DFT results

PBE run on MnCoNi6 (P4/mmm, tetragonal), -0.5% uniaxial strain along [001] finished: cell length a = 3.551 Å, unit-cell parameter c = 7.079 Å, calculated density = 8.668 g/cc, mean NN distance = 2.486 Å, shortest Mn–neighbor distance in the first coordination shell = 2.511 Å, largest Mn–ligand distance in the first coordination shell = 2.536 Å
PBEsol run on NaCrSe2 (R-3m, rhombohedral), on the lattice of NaCrS2 finished: lowest zone-center optical phonon frequency (negative if imaginary) = 174.2 cm⁻¹
PBEsol run on NbTaW2 (P4/mmm, tetragonal) finished: N(E) within ~0.2 eV of EF = 0.648 states/eV per atom, average band velocity magnitude at EF = 7.033 10⁵ m/s, Hill-averaged shear modulus GH = 84.26 GPa, modulus of elasticity (Hill average) = 228.1 GPa, elastic stiffness coefficient c11 = 367.8 GPa, elastic stiffness coefficient c12 = 219.7 GPa
PBEsol run on In2GaAsSb2 (Imm2, orthorhombic), +3.6% biaxial strain in the (010) plane (remark: without LO-TO splitting) finished: ω_max(Γ) = 202 cm⁻¹
PBEsol run on Mg3ZnO4 (Cmmm, orthorhombic), -1% biaxial strain in the (001) plane finished: largest Mg–ligand distance in the first coordination shell = 2.109 Å, (001) out-of-plane strain = 0.560 %
HSE06@PBE run on Na2CaOF2 (P4/mmm, tetragonal) finished: calculated E_gap = 3.79 eV
SCAN run on GePb3 (P-4m2), at 1 GPa (remark: doubtful) finished: average band velocity magnitude at EF = 6.079 10⁵ m/s
r²SCAN run on Sc3Ga2AlN6 (Cm, monoclinic), +1.6% biaxial strain in the (100) plane, other dimensions held finished: calculated minimum direct energy gap = 2.633 eV
PBEsol run on Ga4Al2N5Sb (Pm) (remark: without LO-TO splitting) finished: ω_max(Γ) = 704 cm⁻¹
PET-OMAD-S (machine-learned potential) run on NaBe2Ge2 (P4/nmm, tetragonal) finished: formation energy = 0.03 eV atom⁻¹
SevenNet-0 (machine-learned potential) run on Mg2ZrTiO6 (P4/mmm, tetragonal) (remark: without LO-TO splitting) finished: ω_max(Γ) = 916 cm⁻¹
LDA run on MgO (Fm-3m) (remark: without LO-TO splitting) finished: ω_max(Γ) = 409 cm⁻¹ [experiment: highest zone-centre phonon = 401 cm⁻¹ (rocksalt, powder, IR absorption)]
PBEsol run on Fe3Co6InAl2 (Immm, orthorhombic), -3.6% biaxial strain in the (001) plane, other dimensions held finished: magnetic moment per atom = 1.23 μ_B/atom
PBEsol run on rock salt ZnTe finished: N(E) within ~0.2 eV of EF = 0.483 states/eV per atom, average band velocity magnitude at EF = 6.799 10⁵ m/s
LDA run on Ta2Nb3N5 (P-6m2, hexagonal), +1.6% biaxial strain in the (0001) plane finished: calculated E_gap = 0.00 eV
PBEsol run on RhPb2 (I4/mcm, tetragonal) finished: atomic volume = 21.6 Å3/atom [experiment: volume = 21.64 Å³/atom (diffraction)]
PBE run on CoPd (P-6m2) finished: N(E) within ~0.2 eV of EF = 1.058 states/eV per atom, average band velocity magnitude at EF = 3.264 10⁵ m/s, spin polarization near the Fermi level = -74.02 %, largest single-site spin moment (m_max) = 2.042 μB, Drude plasma energy ħω_p averaged over directions = 6.209 eV, ab-plane unscreened plasma frequency = 6.328 eV [experiment: CoPd (phase not stated): ordered moment = 1.97 μB (for Co, neutron diffraction)]
PBE run on In2PAs (P-4m2, tetragonal) finished: calculated density = 4.973 g/cc, mean NN distance = 2.615 Å, cell length a = 4.294 Å, unit-cell parameter c = 6.076 Å, min. NN distance for In = 2.600 Å
PBEsol run on SiGe2N4 (P2_1/m, monoclinic) finished: electron effective mass m* = 0.33 m₀
HSE06@PBE run on HfGeSi2O8 (I-4m2, tetragonal) finished: calculated E_gap = 3.27 eV
PET-MAD-S 1.6 (machine-learned potential) run on Ga2AlN2P (P3m1, trigonal), +1.5% biaxial strain in the (0001) plane finished: elastic strain energy = 4.925 meV/atom, average in-plane stress (tensile positive) = 3.755 GPa
optB88-vdW run on WSeTe (Cm) finished: orientationally averaged effective hole mass (harmonic average) = 1.130 m₀
PBEsol run on InCuO (Aem2, orthorhombic), -1% uniaxial strain along [100] finished: largest In–ligand distance in the first coordination shell = 2.551 Å, mean lateral strain ε_lat = 0.606 %
PBE+D4 run on CaB6 (Pm-3m, cubic), +1.6% biaxial strain in the (110) plane (remark: doubtful: it includes the strain energy of another functional's geometry) finished: elastic strain energy = 7.940 meV/atom
HSE06@PBE run on Ga3Al3P4As2 (Pmm2, orthorhombic) finished: calculated minimum direct energy gap = 2.227 eV
PBEsol run on TaNbC2 (P-6, hexagonal), -0.8% biaxial strain in the (0001) plane finished: N(E) within ~0.4 eV of EF = 0.537 states/eV per atom, elastic strain energy = 1.705 meV/atom, average in-plane stress (tensile positive) = -3.368 GPa
PET-OMAD-S+D3(BJ) (machine-learned potential) run on In4Ga4SSe7 (P3m1) finished: bulk modulus B = 37 GPa
PBE run on CoNiSi4 (C2/m, monoclinic), -4.5% biaxial strain in the (010) plane (remark: doubtful) finished: elastic strain energy = 59.96 meV/atom
SevenNet-0 (machine-learned potential) run on cinnabar-type HgO (remark: doubtful: it includes the strain energy of another functional's geometry) finished: formation energy = -0.30 eV atom⁻¹ [experiment: formation enthalpy = -89.54 kJ/mol (red hexagonal)]
PBEsol run on KBe2BO3F2 (R32, rhombohedral), +1.6% uniaxial strain along [11-20] (remark: doubtful) finished: orientationally averaged effective hole mass (harmonic average) = 2.895 m₀
LDA run on Bi3SbS6 (R3m, rhombohedral) finished: bulk modulus B = 48 GPa
PBE run on Mg4S2SeTe (P3m1, trigonal) (remark: without LO-TO splitting) finished: ω_max(Γ) = 352 cm⁻¹